Calculated properties

| Crystal | Symmetry | System | experiment | Theory | Remark | Result |
|---|---|---|---|---|---|---|
| B1 SrTe | - | - | - | B3LYP | - | mean atomic volume 39.2 Å³ per atom |
| tetragonal CdSiP2 | I-42d | - | a = 5.678, c = 10.423 Å (tetragonal) | MS2 | - | cell length a 5.676 angstrom; unit-cell parameter c 10.448 angstrom |
| cubic Al2Y | Fd-3m | - | a = 7.86 Å (MgCu2 type (C15)) | SCAN | - | cell length a 7.854 angstrom |
| Ru3Sn7 | Im-3m | - | a = 9.351 Å (Ir3Sn7 type (D8f)) | rVV10 | - | cell length a 9.570 angstrom |
| NiWO4 | P2/c | - | volume 10.65 Å³/atom (diffraction) | HSEsol | - | mean atomic volume 10.4 Å³ per atom |
| rhombohedral AsI3 | R-3 | - | - | r2SCANh | - | computed Eg^dir 3.10 eV |
| monoclinic EuK2GeSe5 | P21/c | - | - | BEEF-vdW | - | m_spin(Eu) 6.85 Bohr magnetons |
| SnTi2C MAX phase | P63/mmc | - | a = 3.16, c = 13.68 Å | SCAN | - | cell length a 3.159 angstrom; unit-cell parameter c 13.636 angstrom |
| orthorhombic ZrCaO3 | - | - | formation enthalpy -1766.9 kJ/mol (298 K) | optB88-vdW | - | ΔHf -3.63 eV per atom |
| hexagonal MnBaO3 | P63mc | - | - | DFT (PBE) | in its own antiferromagnetic order | net magnetic moment μ 0.00 μB/atom |
| NaCl-type CeS | - | - | ordered moment 0.57 μB (cubic, for Ce, 4.2 K) | AM05 | - | m_spin(Ce) 0.00 Bohr magnetons |
| cubic BiNaCs2Cl6 | Fm-3m | - | - | r2SCAN meta-GGA | - | ΔHf -1.87 eV per atom |
| cubic Cd4As2I3 | Pa-3 | - | a = 12.993 Å (single crystal, X-ray diffraction) | PBE+D3 | - | cell length a 13.010 angstrom |
| inverse spinel Fe2MgO4 | Imma | - | Fe2MgO4 (spinel, Fd-3m): saturation moment per atom 0.157 μB | DFT-LDA | - | net magnetic moment μ 0.08 μB/atom |
| tetradymite-type Sb2Te2Se | R-3m | - | volume 30.32 Å³/atom (302 K, diffraction) | r2SCAN0 | - | mean atomic volume 31.9 Å³ per atom |
| L12 Pt3Co | - | - | ordered moment 1.64 μB (L1_2 ordered, for Co, bulk, chemically ordered, polarized neutron scattering), ordered moment 0.26 μB (L1_2 ordered, for Pt, bulk, chemically ordered, polarized neutron scattering) | HSEsol | - | m_spin(Co) 2.48 Bohr magnetons; m_spin(Pt) 0.32 Bohr magnetons |
| B2 MgLa | Pm-3m | - | volume 31.17 Å³/atom (diffraction) | vdW-DF2 | - | mean atomic volume 32.7 Å³ per atom |
| orthorhombic NbCuK2S4 | Fddd | - | - | MS2 | - | ΔHf -1.11 eV per atom |
| sursassite Mn2Al3Si3O14H3 | - | - | - | HSE06 hybrid DFT | - | C33 277 GPa; C44 63.9 GPa; C66 92.2 GPa |
| Li2MoO4 | R-3 | - | static permittivity 5.5 (ceramic, microwave frequency, sintered at 540 C) | r2SCAN+D4 | - | static dielectric constant κ 5.2 |
| chalcopyrite CdGeAs2 | - | - | bulk modulus 69.7 GPa | r2SCANh | - | bulk modulus K 64 GPa |
| h-MnYO3 | P63cm | - | a = 6.13, c = 11.4 Å (hexagonal, 298 K) | optB86b-vdW | - | cell length a 6.099 angstrom; unit-cell parameter c 11.478 angstrom |
| cubic SrF2 | Fm-3m | on the r2SCAN structure | - | evGW0 | - | computed E_gap 11.59 eV |
| NbN | Fm-3m | - | a = 4.385 Å (cubic, combustion-synthesized powder) | revPBE+D3 | - | cell length a 4.365 angstrom |
| RbTi2(PO4)3 | R-3c | - | volume 12.97 Å³/atom (295 K, diffraction) | LAK | - | mean atomic volume 13.2 Å³ per atom |
| cubic BaF2 | Fm-3m | - | bulk modulus 58.12 GPa (298 K, ultrasonic pulse superposition) | optB86b-vdW | - | bulk modulus K 59 GPa |
| ThSi2 | P6/mmm | - | formation enthalpy -174.1 kJ/mol (hexagonal, 298 K) | MACE-MPA-0 (a learned potential that was trained on PBE), at its own relaxed structure and not DFT's | - | ΔHf -0.62 eV per atom |
| monoclinic ZnLiPO4 | Cc | - | - | revPBE | - | static dielectric constant κ 6.2 |
| MgCr2O4 | Cmcm | - | - | r2SCANh | - | G (polycrystalline average) 110 GPa; polycrystalline elastic modulus E 281 GPa; orientation-averaged Poisson's ratio 0.277; C11 419 GPa; C12 121 GPa; C13 76.7 GPa |
| monoclinic LaCsP4O12 | P21 | - | - | HSE06 hybrid DFT | - | ΔHf -2.60 eV per atom |
| orthorhombic PbVO5SeF | Pbca | - | - | r2SCAN meta-GGA | - | E_coh 4.62 eV per atom |
| L12 Al3Sc | - | - | a = 4.103 Å (L12 ordered cubic, 300 K) | DFT (PBEsol) | - | cell length a 4.072 angstrom |